{"formula": "erbium monosulfide", "sg": "F4̄3m", "xc": "PBE", "mean atomic volume [A^3/atom]": 30.1, "experimental value": "ErS (Fm-3m): volume 20.15 Å³/atom (diffraction)"}
{"formula": "SrAl2B2O7", "sg": "R32", "xc": "PW91", "remark": "doubtful", "orientationally averaged effective hole mass (harmonic average) [m₀]": 4.998}
{"formula": "A-type lanthanum oxide", "xc": "r²SCAN", "lowest zone-centre optic mode frequency (negative when imaginary) [1/cm]": 102.2, "average high-frequency dielectric constant": 4.450, "n∞ (orientational average)": 2.110, "birefringence (ne − no)": -0.028, "experimental value": "electronic permittivity 4 (refractive index squared), refractive index 2.03 (at 589 nm, only one index listed)"}
{"formula": "CaCd2As2", "sg": "P-3m1", "case": "on the lattice of CaCd2P2", "xc": "PBEsol", "theoretical direct band gap [eV]": 0.465}
{"formula": "Pb₄C₃Ge", "sg": "P4̄m2", "xc": "PET-OMAD-S (machine-learned potential)", "mean atomic volume [A^3/atom]": 21.2}
{"formula": "carbon", "sg": "R3̄m", "case": "-1.6% biaxial strain parallel to (0001)", "xc": "rev-vdW-DF2", "unit-cell edge length a [Å]": 2.426, "lattice parameter c [Å]": 20.46, "theoretical density [g/cm^3]": 2.295, "average nearest-neighbour interatomic distance [Å]": 1.401, "shortest bond length from C to its first coordination sphere [Å]": 1.401, "largest C–ligand distance in the first coordination shell [Å]": 1.401, "experimental value": "unstrained C (phase not stated): density 3.52 g/cm³ (denser of two forms listed)"}
{"formula": "Ga₂NP", "sg": "P4̄m2", "case": "-2.4% uniaxial deformation along [100]", "xc": "PET-MAD-S 1.6 (machine-learned potential)", "lowest zone-centre optic mode frequency (negative when imaginary) [1/cm]": 134.0}
{"formula": "NiAl2", "sg": "P-3m1", "case": "-2.4% uniaxial strain along [0001], other dimensions held", "xc": "PET-MAD-S 1.6 (machine-learned potential)", "E_strain [meV atom⁻¹]": 7.692, "applied uniaxial stress (σ > 0 for tension) [GPa]": -7.768}